CaSrSb (space group I4/mmm, tetragonal) by BEEF-vdW (remark: doubtful: the gap is so narrow that the bands may be inverted) -> harmonic average of the effective mass of holes over crystal directions 1.381 m_0
Cd3Zn2S3Te2 (space group R3m, rhombohedral) by hybrid DFT (HSE06) -> CBM effective mass 0.15 m_0
ZnNaSO4F (space group C2/c, monoclinic) by SevenNet-l3i5 (machine-learned potential) -> formation energy per atom -1.8 eV atom⁻¹
GaAgMgSe3 (space group Cm, monoclinic) by optPBE-vdW -> cell volume per atom 26 Å^3/atom
Co2ZrP2 (space group P-3m1, trigonal), under an applied pressure of 1.5 GPa by DFT (r2SCAN) -> cell volume per atom 14 Å^3/atom
SrPd2As2 (space group Fmmm) by PBEsol+DMFT -> calculated VBM–CBM gap 0.0 eV [observed: SrPd2As2 (I4/mmm): band gap 0 eV (a metal, no gap)]
Cs3RbS2 (space group P-4m2), at 0.5 GPa by DFT-LDA -> cell volume per atom 38 Å^3/atom
YSI (space group Pmmn, orthorhombic) by PET-OMAD-S+D3(BJ) (machine-learned potential) (remark: doubtful: it relaxed to a cell whose proportions differ from the given one's by over 8%; without LO-TO splitting) -> highest-frequency Γ mode without LO–TO splitting 312 cm⁻¹
hcp elemental silver (space group P6_3/mmc, hexagonal), (11-20) in-plane biaxial strain of +1% by hybrid DFT (HSE06) -> DOS within ~0.2 eV of EF 0.256 states/eV per atom, Fermi-surface average of vF 14.52 10⁵ m/s, strain energy 1.070 meV/atom, mean biaxial stress (tension positive) 1.072 GPa
RhRbF6 (space group R-3m, rhombohedral) by DFT (r2SCAN) (remark: doubtful: two programs disagree under PBEsol) -> average nearest-neighbor distance 2.001 Å
MgHfPtZn (space group F-43m), -0.75% biaxial strain in the (001) plane by LDA (VWN) -> calculated VBM–CBM gap 0.0 eV
NiIrCa2O6 (space group I4/m, tetragonal) by DFT (PBEsol) -> lowest optical-branch frequency at the BZ center (negative for an imaginary mode) -124.0 cm⁻¹
SnLiNaO3 (space group C2, monoclinic) by DFT (r2SCAN) -> CBM effective mass 0.42 m_0
CsRbLi2Hg2Te4 (space group Cmm2) by DFT (r2SCAN) -> D_calc 5.252 g/cm^3, average nearest-neighbor distance 2.949 Å, cell length a 6.642 Å, lattice parameter b 15.78 Å, lattice constant c 6.903 Å, avg. distance from Cs to its 16 NNs 4.274 Å
AlFeCo2 (space group Fm-3m, cubic), +1.5% strain along [111], no Poisson relaxation by PBEsol+DMFT -> calculated VBM–CBM gap 0.0 eV
K2CsH6N3 (space group Cm, monoclinic) by hybrid DFT (HSE06) -> formation energy per atom -0.3 eV atom⁻¹
TiNiCuAl (space group F-43m) by DFT (PBEsol) -> lowest optical-branch frequency at the BZ center (negative for an imaginary mode) 132.4 cm⁻¹
In3Ga2AsSb4 (space group R3m), -1.5% uniaxial strain along [0001] by DFT (PBEsol) (remark: without LO-TO splitting) -> highest-frequency Γ mode without LO–TO splitting 239 cm⁻¹
TiRh2Al (space group P4/mmm) by DFT-LDA -> calculated VBM–CBM gap 0.0 eV
Ni2Nb (space group Cmcm, orthorhombic), (001) in-plane biaxial strain of +0.8% by LAK -> DOS within ~0.2 eV of EF 0.532 states/eV per atom
CuPtPSe2 (space group Cmc2_1, orthorhombic) by hybrid DFT (HSE06) -> formation energy per atom -0.5 eV atom⁻¹
MoAl2Ba3O9 (space group P-3m1, trigonal) by M08-HX -> calculated VBM–CBM gap 6.1 eV
AuBa2 (space group P-3m1, trigonal), +3% [11-20]/[0001] shear strain by DFT (PBEsol) -> DOS within ~0.2 eV of EF 0.777 states/eV per atom, Fermi-surface average of vF 4.390 10⁵ m/s, strain energy 0.566 meV/atom, shearing stress (τ) 0.132 GPa
InCdMoF6 (space group P312, trigonal) by HISS -> calculated VBM–CBM gap 4.0 eV